DFT results

Compound	Symmetry	Case	Method	Remark	Result	experiment
CoB	Pnma	at 10 GPa	DFT-r2SCAN	-	longest B bond length in the first coordination shell 2.106 angstrom; ΔV/V -2.828 %	-
SrZn₂Sb₂	P3̄m1, #164	at 1 GPa	DFT-PBEsol	doubtful	mean density of states in a window of roughly ±0.2 eV centred on EF 0.044 states/eV per atom	-
Ru₃Ir	Pmm2, #25	-	DFT-PBEsol	-	cell volume per atom 13.5 Å³ per atom	-
NbTa₃O₈	C2/m, #12	-	MACE-MPA-0 (machine-learned potential)	-	cell volume per atom 12.1 Å³ per atom	-
Hg₂SeTe	P3m1, #156	-	MACE-MPA-0 (machine-learned potential)	-	formation energy -0.19 eV atom⁻¹	-
Ga₄PAsSb₂	Pm, #6	-1.2% strain applied along the [100] axis	DFT-PBE	-	energy relative to the unstrained structure 0.741 meV per atom; stress along the uniaxial loading direction (positive for tension) -0.757 GPa	-
CsLiTa₂O₆	P4/mmm, #123	-	DFT-PBEsol	-	formation energy -2.56 eV atom⁻¹	-
CaZnO2	P3m1	-1% biaxial strain in the (0001) plane	DFT-PBEsol	-	unit-cell edge length a 3.193 angstrom; c-axis lattice parameter 15.44 angstrom; density ρ 5.021 g/cm3; ⟨dNN⟩ 2.228 angstrom; minimum first-shell distance around O 2.184 angstrom; longest O bond length in the first coordination shell 2.330 angstrom	-
GeTe	-	sheet	DFT-r2SCAN	-	lowest optical phonon frequency at Γ (imaginary shown as negative) 60.99 1/cm	-
VMoSeTe₃	P3̄m1, #164	-	rev-vdW-DF2	-	magnetization M 0.14 μB per atom	-
CuNbO₃	R3̄c, #167	-	DFT (LDA)	-	hole effective mass (harmonic mean over directions) 2.021 m_e	-
YSc₅N₆	Pmmm, #47	biaxial ε∥ = +1.6%, (001) plane	DFT-r2SCAN	-	longest Y bond length in the first coordination shell 2.375 angstrom; lattice strain perpendicular to the (001) planes -0.682 %	-
2H-AgNiO2	P63/mmc	-	HSE03	-	computed band gap Eg 0.00 eV	-
SrSnPCl	R3m, #160	-	DFT-PBEsol	-	C33 23.23 GPa; C44 11.67 GPa	-
Bi2TeSe	P3m1	-	DFT-r2SCAN	doubtful: it includes the strain energy of another functional's geometry	formation energy -0.28 eV atom⁻¹	-
LiScF4	R-3m	+3% shear strain between [0001] and [1-100]	HSEsol	-	computed minimum vertical band gap 8.244 eV	-
R8 Si	-	-	GFN1-xTB (tight binding)	-	bulk modulus B 72 GPa	bulk modulus = 108 GPa (Si-XII (r8), pressure derivative fixed at 5, compression)
Mn	Im3̄m, #229	-	DFT-PBEsol	-	C12 250.4 GPa; C44 146.9 GPa; maximum atom-resolved spin moment 0.630 μ_B	Mn (α, I-43m): ordered moment = 0.5 μB (for Mn, neutron diffraction)
VIr₂TaO₈	Cmm2, #35	-	SevenNet-0 (machine-learned potential)	-	cell volume per atom 11.2 Å³ per atom	-
ZrAl₂	Fd3̄m, #227	-	DFT-PBEsol	doubtful: differences from other cells or methods may come from unequal k-meshes, smearings or other settings	arithmetic mean of the Voigt and Reuss shear moduli 97.55 GPa; modulus of elasticity (Hill average) 230.4 GPa; C11 256.8 GPa; C12 52.24 GPa; C44 94.54 GPa; ν_VRH 0.181	-
ScB₃N₄	Pmm2, #25	-	DFT (LDA)	doubtful: it includes the strain energy of another functional's geometry	formation energy -0.77 eV atom⁻¹	-
Mo₃SiC₄	P4̄3m, #215	-	DFT-PBE	-	formation energy 0.42 eV atom⁻¹	-
rock-salt AgCl	-	[001]–[110] shear strain: +4.5%	MACE-MPA-0 (machine-learned potential)	-	energy relative to the unstrained structure 0.843 meV per atom; shear stress σs 0.271 GPa	-
PtCd₂Zn	P4/mmm, #123	+2% strain applied along the [001] axis	DFT-PBEsol	-	computed band gap Eg 0.00 eV	-
TiS	P6₃/mmc, #194	-	DFT-PBEsol	-	unit-cell edge length a 3.208 angstrom; c-axis lattice parameter 6.415 angstrom; density ρ 4.642 g/cm3; ⟨dNN⟩ 2.450 angstrom; minimum first-shell distance around Ti 2.450 angstrom; longest Ti bond length in the first coordination shell 2.450 angstrom	a = 3.299, c = 6.38 Å (NiAs type), density = 4.46 g/cm³ (hexagonal, theoretical density)
Ba₃ZrPb₂O₉	P3̄m1, #164	at the lattice parameters of Ba₃ZrTi₂O₉	DFT-r2SCAN	-	arithmetic mean of the Voigt and Reuss shear moduli 112.2 GPa; modulus of elasticity (Hill average) 293.8 GPa; C11 398.7 GPa; C12 174.5 GPa; C13 196.9 GPa	-
tetragonal WSi2	I4/mmm	-1.5% biaxial strain in the (100) plane	MACE-MPA-0 (machine-learned potential)	-	cell volume per atom 13.3 Å³ per atom	unstrained WSi2 (I4/mmm): volume = 13.48 Å³/atom (diffraction)
Tb₄CoZn₄Ge₆	Cmc2₁, #36	-	DFT-PBE	-	unit-cell edge length a 4.255 angstrom; b 18.21 angstrom; c-axis lattice parameter 15.65 angstrom	-
BaMnSb₂	I4/mmm, #139	-1.5% strain applied along the [110] axis	DFT-r2SCAN	-	magnetization M 0.00 μB per atom	-
NbWS₂Se₂	P3m1, #156	-	PBE+D3(BJ)	-	bulk modulus B 58 GPa	-
Lu	P6₃/mmc, #194	-	optB88-vdW	-	cell volume per atom 27.9 Å³ per atom	volume = 29.69 Å³/atom (diffraction)
In₃AsSb₂	Imm2, #44	-	DFT-PBE	without LO-TO splitting	highest Γ-point phonon frequency 197 1/cm	-